Simulation summary

Mo, (111) film, about 13 Å thick, with Au for the outermost Mo by DFT-PBEsol → theoretical band gap 0.0 eV
trigonal ordered W0.5Mo0.5Se2 (P-3m1, #164), neutral selenium on the tungsten site (SeW), 36-atom cell, from the pure elements by PET-OMAD-S+D3(BJ) (machine-learned potential) → defect formation energy 4.3 eV
trigonal C5Ge (11-20) surface (P3m1, #156), 8.3 Å film by HSE03 → conduction band minimum below the vacuum level 4.2 eV
MgCdHg3S5 (Imm2) by DFT-r2SCAN → unit cell dimension a 4.160 angstrom, b-axis lattice constant 4.160 angstrom, unit-cell edge length c 29.10 angstrom
trigonal HfN3TiZr (11-20) surface (P3m1, #156), 4.7 Å film by DFT-PBEsol → surface energy per unit area 3.0 J m⁻²
α-SnO (P4/nmm) by MACE-MPA-0 (machine-learned potential) (remark: doubtful: it includes the strain energy of another functional's geometry) → formation energy -1.4 eV atom⁻¹ [lab value: formation enthalpy = -286 kJ/mol (tetragonal)]
Ge3Si2C3 (P3m1) by DFT-PBEsol → density of states within about 0.2 eV of the Fermi energy 0.203 states/eV per atom
tetragonal ordered K0.8Na0.2Cl (001) surface (I4/m, #87), 6.1 Å film by DFT-PBEsol → average nearest-neighbor distance ⟨dNN⟩ 2.935 angstrom, height difference between the highest and lowest nuclei in the film 3.068 angstrom, smallest interatomic separation 2.784 angstrom
hexagonal close-packed titanium (0001) surface, 6.9 Å film by PW91 (remark: doubtful: it includes the strain energy of another functional's geometry) → surface energy per unit area 2.1 J m⁻² [lab value: Ti (P63/mmc): mean surface energy = 1.7 J/m²]
rhombohedral ordered AlP0.5As0.5 (R3m, #160) by PET-OMAD-S (machine-learned potential) → V/N 22 Å³ per atom
monoclinic ordered BeAl1.5Ga0.5O4 (Pm, #6), neutral vacancy on the oxygen sublattice (VO) (site 5 of 8), 42-atom cell, from the pure elements by DFT-PBE → defect formation energy 6.2 eV
trigonal Al2NP (11-20) surface (P3m1, #156), 5.2 Å film by DFT-r2SCAN (remark: doubtful: it includes the strain energy of another functional's geometry) → surface energy per unit area 0.8 J m⁻²
tetragonal CdPbSe2 (P4/mmm, #123) by optB88-vdW → V/N 28 Å³ per atom
cubic cobalt metal (Fm-3m, #225) by PW91 → density of states within about 0.2 eV of the Fermi energy 1.181 states/eV per atom, ⟨vF⟩ 3.707 10⁵ m/s, spin polarization near the Fermi level -73.69 %, maximum site-projected spin moment 1.690 Bohr magnetons [lab value: Co (cubic close-packed (fcc), nanocrystalline, Fm-3m): ordered moment = 1.8 μB (film, 21.6 nm, for Co, 300 K, SQUID magnetometry)]
MnNiP (Pnma) by MACE-MPA-0 (machine-learned potential) → V/N 11 Å³ per atom
hexagonal MoN2Ti (P-6m2, #187) by PET-OMAD-S (machine-learned potential) → formation energy -1.2 eV atom⁻¹
PdPtSbBi (P3m1), (11-20) surface, 8.4 Å film by DFT-PBEsol → surface energy per unit area 0.8 J m⁻²
Zn3Tl3AlGa2O12 (Cm) by MACE-MPA-0+D3(BJ) (machine-learned potential) → formation energy -1.6 eV atom⁻¹
monoclinic ordered Al0.6Ga0.4P0.8Sb0.2 (Cm, #8) by DFT-PBE → formation energy -0.4 eV atom⁻¹
monoclinic C4KLa (C2, #5), neutral vacancy on the lanthanum sublattice (VLa), 24-atom cell by DFT-PBEsol → total spin moment per cell 0.999 Bohr magnetons, maximum site-projected spin moment 0.126 Bohr magnetons
orthorhombic O4TaTi (010) surface (Cmmm, #65), 6.8 Å film by DFT (LDA) (remark: doubtful: it includes the strain energy of another functional's geometry) → surface energy per unit area 0.8 J m⁻²
trigonal Cd2MgTe3 (P3m1, #156) by r²SCAN+D4 (remark: doubtful: it includes the strain energy of another functional's geometry) → formation energy -0.7 eV atom⁻¹
cubic indium monobismuthide (F-43m, #216) by DFT-PBEsol (remark: doubtful) → density of states within about 0.2 eV of the Fermi energy 0.101 states/eV per atom
orthorhombic Cd3S2Se (100) surface (Imm2, #44), 6.3 Å film by HSE06@PBE → theoretical band gap 2.5 eV